Formula; Space group; System; Theory; Remark; Result; experiment
orthorhombic tridymite (SiO2); C2221; -4.5% uniaxial strain along [010]; PBE; -; calculated minimum direct band gap 5.588 eV; unstrained SiO2 (P42/mnm): optical gap 8.75 eV (single crystal, 290 K, optical absorption threshold)
TaMo; R3̄m; -; LDA; -; density of states within about 0.4 eV of the Fermi energy 0.802 states/eV per atom; -
CdHgBr₄; C2/m; -; LDA; -; calculated bandgap 1.92 eV; -
Ta2Mo2S7Se; P3m1; +0.75% biaxial strain in the (0001) plane; PBE+D3(BJ); -; volume 18.6 Å^3/atom; -
KCo₂In₉; P6/mmm; under 0.5 GPa; PBE; -; volumetric change -1.007 %; -
La2NiLiSb4; P-4m2; -; PET-OMat-S (machine-learned potential); -; volume 25.0 Å^3/atom; -
NaSrLaTeO₆; F4̄3m; -; r2SCAN; -; ΔE_f -2.42 eV per atom; -
TiNb₃Rh₆Al₂; P3̄m1; -; r2SCAN; -; "calculated density 9.171 g cm⁻³; average nearest-neighbor distance 2.563 Å; unit-cell parameter a 4.399 Å; c-axis length 10.79 Å; average nearest-neighbor distance at the 8-coordinate Rh site 2.704 Å"; -
GeSi₃O₈; C2; -; PBE0; -; calculated minimum direct band gap 7.335 eV; -
PdNi₇Ge₄Si₄; Pm; (001) biaxial strain, ε = +2.25%; PBE; doubtful; strain energy 7.163 meV per atom; -
Sn2CGe; P-4m2; at 2 GPa; PBEsol; -; volumetric change -2.377 %; -
KLaHf₂O₆; Pmm2; -; r2SCAN; -; volume 13.7 Å^3/atom; -
SnSi₃O₈; P3; -; PBEsol; -; "calculated density 2.607 g cm⁻³; average nearest-neighbor distance 1.651 Å; unit-cell parameter a 5.185 Å; c-axis length 9.054 Å; average nearest-neighbor distance at the 4-coordinate Sn site 1.925 Å"; -
ScB₂; P6/mmm; with the lattice vectors of YB₂; LDA; -; "density of states within about 0.2 eV of the Fermi energy 0.374 states/eV per atom; average band velocity magnitude at E_F 5.458 10⁵ m/s"; -
Al₅InN₆; P4/mmm; -; PBEsol; -; elastic Debye temperature θ_D 928.9 K; -
LaOBiS₂; P4/nmm; ε_[110] = -0.75%, uniaxial; PET-MAD-S 1.6+D3(BJ) (machine-learned potential); -; lowest optical phonon frequency at Γ (imaginary shown as negative) 23.25 1/cm; -